cyanospinel potassium tetracyanocadmate was studied in HSE06+D3, where its bulk modulus equals 17 GPa.

chromium monosilicide (space group P2₁3, cubic) was studied in PBE0, where its volume equals 12.6 Å³ per atom. In the lab, it shows a volume of 12.33 Å³/atom (diffraction).

Bi₂I₄O₁₃ (space group P2₁2₁2₁, orthorhombic) (using the r²SCAN-relaxed structure) was studied in G0W0 and the Bethe-Salpeter equation, for the lowest exciton, which may be dark or indirect, where its calculated optical gap equals 4.46 eV.

KTP-type potassium titanyl arsenate was studied in HSE06+D3, where its calculated least direct gap equals 4.96 eV. Experimentally, it has an optical gap of 3.15 eV (along c, polarized transmission).

Mn₃Ta₂O₈ (space group I4₁/a, tetragonal) was studied in PBE+D3 (remark: D3 may have made this false), where its energy of formation equals -2.22 eV per atom.

C15 ZrCo₂ was studied in BLYP, where its spin moment of Zr equals 0.04 μB and its spin moment of Co equals 0.18 μB.

pyrite-type rhodium diselenide was studied in DFT-PBEsol, where its volume equals 17.9 Å³ per atom. In experiments on it, the volume is 17.84 Å³/atom (diffraction).

Na2Te (space group Fm-3m) (on the r2SCAN+rVV10 structure) was studied in G0W0 from r2SCAN, where its calculated least direct gap equals 4.01 eV.

lanthanum oxytelluride (space group I4/mmm, tetragonal) was studied in optB86b-vdW, where its energy of formation equals -3.15 eV per atom.

Within AM05, B11 TiAu (space group P4/nmm, tetragonal) is found to have an energy of formation of -0.46 eV per atom.

Within HSE06+D3, Cs5P5Se12 (space group P-4) is found to have a volume of 31.3 Å³ per atom. Measurements on it find a volume of 33.46 Å³/atom (292 K, diffraction).

potassium triniobate (space group Cmcm, orthorhombic) was studied in revTPSS, where its energy of formation equals -2.59 eV per atom.

Within BLYP, C15 CaAl₂ (space group Fd-3m, cubic) is found to have an energy of formation of -0.41 eV per atom. Experimentally, it has a formation enthalpy of -100 kJ/mol.

chalcopyrite silver gallium sulfide was studied in r2SCAN+D3, where its energy of formation equals -0.63 eV per atom. Experimentally, AgGaS2 (I-42d) has a formation enthalpy of -302.8 kJ/mol, or -0.7846 eV/atom (298 K, EMF).

LaFe₄Sb₁₂ (space group Im-3, cubic) was studied in LAK (remark: in its own antiferromagnetic order), where its net moment equals 0.00 μB per atom.

Within r2SCAN+rVV10, rubidium dihydrogen phosphate (space group I-42d, tetragonal) is found to have a calculated least direct gap of 6.24 eV.

Within GLLB-SC, RbPSe₆ (space group Pca2₁, orthorhombic) (geometry from r2SCAN plus rVV10 nonlocal correlation) is found to have a calculated band gap of 3.10 eV.

Within DFT (LDA), yttrium tritelluride (space group Cmcm, orthorhombic) is found to have a longitudinal speed of sound of 3.44 km/s, a transverse speed of sound of 1.92 km/s and a Debye temperature of 198 K. In experiments on YTe3 (Cmcm), the Debye temperature is 184 K (in the charge-density-wave state, from the low-temperature heat capacity, on a single crystal).

η-AuSn₄ (space group Ccce, orthorhombic) (using the r²SCAN-relaxed structure) was studied in RPA (remark: from white Sn), where its energy of formation equals -0.07 eV per atom. As measured, AuSn4 (Aea2) has a formation enthalpy of -39.5 kJ/mol (solution calorimetry).

AlB2-type titanium diboride (space group P6/mmm, hexagonal) was studied in r2SCAN+rVV10, where its energy of formation equals -1.13 eV per atom. When TiB2 (P6/mmm) is measured, the formation enthalpy is -71 kcal/mol (C32, hexagonal).

Within DFT (r2SCAN), Zn2Mo3O8 (space group P63mc) is found to have a lattice constant a of 5.764 Å and a lattice constant c of 9.936 Å. Experiment gives it a = 5.776 Å (synchrotron powder diffraction).

Within OFR2, CeRhAs (space group Pnma, orthorhombic) is found to have a bulk modulus of 114 GPa. When it is measured, the bulk modulus is 70 GPa (250 K, synchrotron powder XRD in a diamond anvil cell to 2.5 GPa).

Within SCAN, B19 TiPd is found to have a spin moment of Ti of 0.37 μB.

Within PBEsol, at 300 K with vibrations, on the crystal relaxed again in that, carbon (space group Fd-3m, cubic) is found to have a volume of 5.7 Å³ per atom. In experiments on C (Fd-3m), the volume is 5.67 Å³/atom (diffraction).